When GaAl2N3 (space group P63mc) is calculated with HSE06, the computed VBM–CBM gap is 4.53 eV. Experiment gives GaAl2N3 (alloy, P63mc) a band gap of 4.87 eV (film, optical transmittance and reflectance).

When NbSi5C6 (space group P3m1) is calculated with RPBE, the computed VBM–CBM gap is 0.00 eV.

We ran PBE on Mo3TlTe3 (space group P63/m) (-0.8% axial strain in the [0001] direction) and found that its computed VBM–CBM gap is 0.00 eV.

We ran LDA on Li2GeS3 (space group Cc) (+1.12% shear, axes [001] and [010]) and found that its computed VBM–CBM gap is 2.17 eV.

When Ti2SiGe (space group P2/m) is calculated with WC, the computed VBM–CBM gap is 0.00 eV.

When Sc2O3 (space group P-3m1) is calculated with PBE, the computed VBM–CBM gap is 3.49 eV. In experiments on Sc2O3 (Ia-3), the optical gap is 5.65 eV (polycrystal, Tauc analysis of the UV absorption edge).

When hexagonal La2O3 (space group P-3m1) is calculated with PBE, the computed VBM–CBM gap is 3.87 eV. In the lab, it shows a band gap of 6.0 eV (approximate).

We ran r²SCAN on Sr3HfTi2O9 (space group P4/mmm) and found that its computed VBM–CBM gap is 2.24 eV.

We ran PBE on GaP (at the lattice parameters of GaAs) and found that its computed VBM–CBM gap is 0.56 eV. In the lab, GaP (F-43m) shows a band gap of 2.24 eV (p-type).

We ran PBEsol on zinc-blende InP (space group F-43m) (-0.75% uniaxial strain along [110]) and found that its computed VBM–CBM gap is 0.54 eV. As measured, unstrained InP (zincblende, F-43m) has a band gap of 1.42 eV.

When TaTiN2 (space group P4/mmm) (+2.4% biaxial strain parallel to (001), zero out-of-plane strain) is calculated with revPBE, the computed VBM–CBM gap is 0.00 eV.

When Li3CuO3 (space group P42/mnm) is calculated with LDA, the computed VBM–CBM gap is 0.97 eV. Experimentally, Li3CuO3 (phase not stated) has a band gap of 0.88 eV (298 K, n-type).

When FeS2 (space group Pnnm) (at the lattice parameters of FeSe2) is calculated with MS2, the computed VBM–CBM gap is 1.57 eV.

We ran PBE0@PBE on AlGaO3 (space group R-3) and found that its computed VBM–CBM gap is 6.23 eV. When AlGaO3 (alloy, R-3c) is measured, the band gap is 6.45 eV (film, XPS energy-loss onset).

We ran LDA on ordered PbSnSe1.5S0.5 (space group I4/mmm) (at a pressure of 1 GPa) and found that its computed VBM–CBM gap is 0.00 eV.

We ran PBEsol on CuGa4 (space group Im-3m) and found that its computed VBM–CBM gap is 0.00 eV.

We ran PBE+D3 on NaAgClBr (space group R3m) ((0001) biaxial strain, ε = +0.75%) and found that its computed VBM–CBM gap is 2.25 eV.

We ran HSE06 on tausonite (SrTiO3) (+2.25% axial strain in the [111] direction) and found that its computed VBM–CBM gap is 3.12 eV. Experimentally, unstrained SrTiO3 (Pm-3m) has a band gap of 3.2 eV (bulk).

When TaMoS3Se (space group P3m1) (+1.6% biaxial strain parallel to (0001), zero out-of-plane strain) is calculated with LDA, the computed VBM–CBM gap is 0.00 eV.

We ran r²SCAN on SrPbHfZrO6 (space group R3m) and found that its computed VBM–CBM gap is 4.06 eV.

When SnSi6Ge7 (space group C2) (-0.5% biaxial strain in the (100) plane) is calculated with HSE06@PBE, the computed VBM–CBM gap is 1.01 eV.

When FeSeS (space group Pmn21) ((100) biaxial strain, ε = +1.2%) is calculated with GW (G₀W₀@PBEsol), the computed VBM–CBM gap is 0.70 eV.

When ordered Mg0.5Zn0.5Te (space group R3m) (-0.5% axial strain in the [11-20] direction) is calculated with HSE06@PBE, the computed VBM–CBM gap is 2.16 eV.

We ran HSE06 on a sheet of HfSeTe (in-plane εxx = εyy = +6%) and found that its computed VBM–CBM gap is 1.07 eV.

When ordered Na0.5Li0.5TaO3 (space group R3) is calculated with HSE06, the computed VBM–CBM gap is 6.14 eV.

When Cr3Pb (space group Pm-3n) (on the lattice of Cr3Ga) is calculated with LAK, the computed VBM–CBM gap is 0.00 eV.

We ran PBEsol0 on Li3SbTe4 (space group P-43m) and found that its computed VBM–CBM gap is 2.09 eV.

When ordered Sb2S0.5Te2.5 (space group Pm) (-3% axial strain in the [001] direction) is calculated with PBEsol+D3(BJ), the computed VBM–CBM gap is 0.00 eV.

When LiSr4Mg (space group I422) ((100) biaxial strain, ε = +1.5%) is calculated with optB88-vdW, the computed VBM–CBM gap is 0.00 eV.

We ran PBEsol on ordered Hf0.5Zr0.5NbO4 (space group Pmm2) ((001) biaxial strain, ε = +0.75%) and found that its computed VBM–CBM gap is 0.00 eV.

We ran r2SCAN+rVV10 on CoAgAlSb (space group Pmn21) and found that its computed VBM–CBM gap is 0.00 eV.

We ran PBEsol on ordered HgSe0.5Te0.5 (space group C2/m) (at the lattice parameters of Pb2SeTe) and found that its computed VBM–CBM gap is 0.00 eV.